Simulation summary

DFT (PBEsol) run on Cd4O2SeS (space group I-4) finished: G_H = 15.48 GPa, E_Hill = 43.54 GPa, largest normal-mode wavenumber at the simulation cell's Brillouin-zone center = 425.2 1/cm, ΔE_mix vs. I-42d Cd2OS and I-42d Cd2OSe = 2.716 meV atom⁻¹, Poisson's ratio (Voigt–Reuss–Hill average) = 0.406, longitudinal sound speed in the polycrystalline material = 4.062 km s⁻¹
vdW-DF3-opt1 run on Sc4Ru7Ge6 (space group Im-3m), bismuth replacing germanium, on 1 of 12 sublattice sites finished: average DOS within approximately ±0.4 eV of the Fermi level = 0.757 states/eV per atom
DFT (PBEsol) run on Mo2Ru3Ni(11-20) surface (space group P-6m2), film 4.1 angstroms in thickness finished: E_vac − E_F = 4.2 eV
r2SCAN+D3(BJ)-ATM+SOC run on ZrTa2Si2(101) surface (space group P4/mbm), film 9.3 angstroms in thickness finished: E_vac − E_F = 3.8 eV
DFT (PBEsol) run on Fe3CoPd2Ni6 (space group Pm), neutral nickel antisite on the palladium site (next to 2 Co, 4 Fe, 4 Ni and 2 Pd), 24-atom supercell finished: average DOS within approximately ±0.4 eV of the Fermi level = 0.825 states/eV per atom, spin polarization near the Fermi level = -56.54 %, net spin magnetic moment per cell = 29.8 μ_B, largest local magnetic moment (spin contribution) = 2.965 μ_B
SevenNet-l3i5 (machine-learned potential) run on Ti2MoSb (space group P4/mmm), silver replacing titanium, on 1 of 16 sublattice sites finished: substitutional energy = 1.3 eV
DFT-LDA run on AgCrP2S6 (space group P2/c), sheet, 1 layer (remark: not the ground state) finished: calculated E_gap = 0.9 eV; vs lab value: bulk AgCrP2S6 (P2/c): optical gap 1.32 eV (300 K, absorption onset from transmission and reflection)
HSE06 hybrid DFT run on Mg6SSe5(010) surface (space group C2/m), film 11.5 angstroms in thickness finished: surface formation energy = 0.7 J/m^2
DFT (PBEsol) run on SrHfZr2N4 (space group R3m), Mo substituting for Zr (site 2 of 2), 1 in 8 finished: average DOS within approximately ±0.4 eV of the Fermi level = 0.230 states/eV per atom
DFT-LDA run on zinc-blende CdSe (space group F-43m) finished: volume = 28 Å^3/atom; vs lab value: CdSe (P63mc): volume 28.05 Å³/atom (diffraction)
rVV10 run on HfSeHBr (space group R3m) finished: C13 = 10.82 GPa, C33 = 46.85 GPa, C44 = 8.68 GPa, Poisson's ratio (Voigt–Reuss–Hill average) = 0.267
MACE-MPA-0 (machine-learned potential) run on ordered Ta1.75Nb0.25N (space group P3m1), oxygen replacing nitrogen (site 4 of 4), on 1 of 16 sublattice sites finished: substitutional energy = -0.7 eV
HSE06 hybrid DFT run on CrP2(100) surface (space group C2/m), film 14.1 angstroms in thickness finished: calculated E_gap = 0.0 eV
PBEsol+DMFT run on MnC2N2S2 (space group P-1), neutral S vacancy, 28-atom cell finished: largest paramagnetic-state d-shell local moment at long times = 4.766 μ_B, instantaneous d-shell moment (maximum over sites) = 4.791 μ_B
r2SCAN+D3(BJ)-ATM run on MgHgZnSe3 (space group P3m1), thallium replacing mercury, on 1 of 4 sublattice sites (remark: doubtful: the moment doesn't fit the electron count, so bands are partly filled on this k-mesh) finished: net spin magnetic moment per cell = 0.778 μ_B, largest local magnetic moment (spin contribution) = 0.153 μ_B
BEEF-vdW run on Ti2ZnGa (space group P4/mmm) finished: average DOS within approximately ±0.4 eV of the Fermi level = 0.873 states/eV per atom
HSE06+D3 run on ScSe2 (space group P-1), ultrathin sheet, 2 ML finished: mean NN distance = 2.548 Å, out-of-plane distance between the outermost atoms = 8.758 Å, mean interlayer distance = 5.554 Å
HSE06 hybrid DFT run on InGa2P3(100) surface (space group C2), film 11.8 angstroms in thickness finished: calculated direct band gap = 1.928 eV
DFT (PBEsol) run on ScPt2Zn2Ga2 (space group R-3m) finished: bulk modulus = 135 GPa
TPSS run on WMoSTe3 (space group P21/m) (remark: doubtful: it includes the strain energy of another functional's geometry) finished: formation energy from the elements = -0.3 eV per atom
DFT-LDA run on Tl2CSe2S (space group Cc) (remark: doubtful: it includes the strain energy of another functional's geometry) finished: ΔE_mix vs. C2/c Tl2CS3 and C2/c Tl2CSe3 = -3.616 meV atom⁻¹
DFT (PBEsol) run on Ag2V3S6Se(10-10) surface (space group P-62m), film 4.7 angstroms in thickness finished: surface formation energy = 1.2 J/m^2
DFT (PBEsol) run on B2 PdAl (space group Pm-3m), manganese replacing palladium, on 1 of 16 sublattice sites finished: average DOS within approximately ±0.4 eV of the Fermi level = 0.367 states/eV per atom
MACE-MPA-0 (machine-learned potential) run on Mg2Sn2GeO8 (space group C2/m) finished: lowest ω_opt(Γ) (< 0 if imaginary) = 71.88 1/cm
SevenNet-l3i5 (machine-learned potential) run on Mg2Si3O8 (space group C2/m) finished: G_H = 80.26 GPa, E_Hill = 208.0 GPa, Poisson's ratio (Voigt–Reuss–Hill average) = 0.296, longitudinal sound speed in the polycrystalline material = 8.773 km s⁻¹, transverse wave speed c_T in a polycrystalline solid = 4.722 km s⁻¹, elastic Debye temperature θ_D = 747.5 K
r2SCAN meta-GGA run on VCo4Ni (space group C2/m) (remark: doubtful) finished: net spin moment = 0.9 μB/atom
r2SCAN meta-GGA run on YScPt2 (space group P4/mmm) finished: average DOS within approximately ±0.4 eV of the Fermi level = 0.534 states/eV per atom
HSE12s run on RhCu2Al4 (space group Cmmm), manganese replacing copper, on 1 of 8 sublattice sites finished: average DOS within approximately ±0.4 eV of the Fermi level = 0.216 states/eV per atom
DFT (PBEsol) run on IrIn2(101) surface (space group I4/mcm), film 6.4 angstroms in thickness finished: average DOS within approximately ±0.2 eV of the Fermi level = 0.505 states/eV per atom
r2SCAN meta-GGA run on Ga2AlN2As (space group P3m1), sulfur replacing arsenic (next to 1 Al and 3 Ga), 25% S substitution (remark: doubtful: the cells may differ in a second way, such as a distortion that only some of them made, so their differences needn't come from the stated change) finished: average DOS within approximately ±0.4 eV of the Fermi level = 0.128 states/eV per atom
WC run on wolframite-type InVO4 (space group P2/c), bromine replacing oxygen (2-fold site), on 1 of 16 sublattice sites finished: net spin magnetic moment per cell = 1 μ_B, largest local magnetic moment (spin contribution) = 0.830 μ_B
HSE06 hybrid DFT run on CuGa2AsSe2 (space group I-4m2) finished: calculated widest band gap in the vicinity of the Fermi level = 0.962 eV, calculated energy gap between occupied and unoccupied states = 0.962 eV